Simulation summary

According to PBEsol, PtLi3Sn4 in P2/m has a ρ of 6.725 g/cc, a mean nearest-neighbour (NN) spacing of 2.678 Å, a lattice constant a of 5.312 Å, a lattice parameter b of 4.424 Å, a c lattice constant of 7.264 Å and an angle between the a and c axes of the conventional cell of 92.24 °.

At the PBE level, Sr2ZrTiO6 in P4/mmm shows a lattice constant a of 5.725 Å, a c lattice constant of 4.085 Å, a ρ of 5.089 g/cc, a mean nearest-neighbour (NN) spacing of 2.166 Å, a shortest O–neighbor distance in the first coordination shell of 1.961 Å and a maximum distance from O to its first-shell neighbors of 2.087 Å.

When Ta (Im-3m) at ambient pressure is measured, the volume is 18.01 Å³/atom (diffraction). At the ADP (force field) level, bcc Ta (under 10 GPa) shows an average volume per atom of 17 Å3/atom.

At the rev-vdW-DF2 level, Ge2BiGaTe5 in P3m1 (P3m1 order with 10% unlike pairs) shows a DOS near E_F (about ±0.4 eV) of 0.346 states/eV per atom and a total energy minus that of the P3m1 configuration in which 20% of pairs are unlike of 7.732 meV/atom.

At the PBE level, a 2D form of VNbS4 shows a workfunction of 5.9 eV.

At the LDA level, ScTaPd6 in P4/mmm (uniaxially strained by +3% along [001]) (remark: doubtful) shows a DOS near E_F (about ±0.2 eV) of 0.224 states/eV per atom.

At the PBE+U level, InCuSc2O4 in P-6m2 shows an average volume per atom of 14 Å3/atom.

At the r2SCAN level, LuInGa2O6 in P-3m1 shows an effective mass of electrons of 0.29 mₑ.

According to PBEsol, Ti2CSi in Pmm2 (+1.6% equibiaxial strain in (001)) has a lattice constant a of 2.842 Å, a lattice parameter b of 3.003 Å, a c lattice constant of 6.363 Å, a ρ of 4.153 g/cc, a mean nearest-neighbour (NN) spacing of 2.272 Å and a shortest Ti–neighbor distance in the first coordination shell of 2.110 Å.

At the GFN1-xTB (tight binding) level, Bi5SbSe4Te5 in P3m1 shows an average volume per atom of 28 Å3/atom.

According to PBEsol, MnPdNiIn in F-43m has a DOS near E_F (about ±0.2 eV) of 0.572 states/eV per atom, a mean carrier speed at the Fermi energy of 5.648 10⁵ m/s, a spin polarization P close to the Fermi level of -28.22 % and a largest local magnetic moment (spin contribution) of 3.588 Bohr magnetons.

According to EAM (force field), Co3NiCu2 in Cm (uniaxially strained by -1% along [010]) has a total energy per atom referenced to zero strain of 0.674 meV/atom and a σ (uniaxial, tension positive) of -1.956 GPa.

At the PBEsol level, La3YO6 in Pm (-1% equibiaxial strain in (001)) shows an effective mass of electrons of 1.19 mₑ.

At the PBEsol level, Sc3YAl2N6 in Cm shows an average volume per atom of 13 Å3/atom.

According to PBEsol, CaCdZnO3 in P3m1 (-1.5% equibiaxial strain in (0001)) has a total energy per atom referenced to zero strain of 2.786 meV/atom and an average of the two in-plane principal stresses (tension taken as positive) of -1.833 GPa.

According to PBEsol, BaPbHf2O6 in P4/mmm has a ρ of 9.392 g/cc, a mean nearest-neighbour (NN) spacing of 2.231 Å, a lattice constant a of 4.132 Å, a c lattice constant of 8.259 Å and an avg. NN distance at the Pb site (12 neighbors) of 2.914 Å.

At the rigid-ion Morse (force field) level, Mg3Zn5O8 in Pm (+2.25% shear, axes [001] and [010]) shows a total energy per atom referenced to zero strain of 0.691 meV/atom and a stress in shear of 0.840 GPa.

At the PBEsol level, VNbO4 in Pc (-0.8% equibiaxial strain in (001)) shows an average volume per atom of 11 Å3/atom.

At the optB88-vdW level, Fe2PdPt3Ni2 in Pmmm (remark: doubtful: it includes the strain energy of another functional's geometry) shows an E_form of -0.1 eV/atom.

At the PBE level, Mg2SnSiN4 in I-4 (uniaxially strained by -1.6% along [001]) shows a static ε_r of 10.

At the PBEsol level, InTaC2 in P6_3mc (fixed InVC2 cell) shows a mean nearest-neighbour (NN) spacing of 2.000 Å and an avg. NN distance at the Ta site (4 neighbors) of 2.017 Å.

According to PBE, Ni4TiGeO8 in F-43m (+1.5% equibiaxial strain in (111)) has a largest local magnetic moment (spin contribution) of 1.584 Bohr magnetons.

At the HSE06@PBE level, K6TaNbSe8 in R3 shows a calculated E_g^dir of 2.928 eV.

According to SevenNet-0 (machine-learned potential), Sn2GeSi4 in R3m (+1% equibiaxial strain in (0001)) has a total energy per atom referenced to zero strain of 1.217 meV/atom and an average of the two in-plane principal stresses (tension taken as positive) of 0.794 GPa.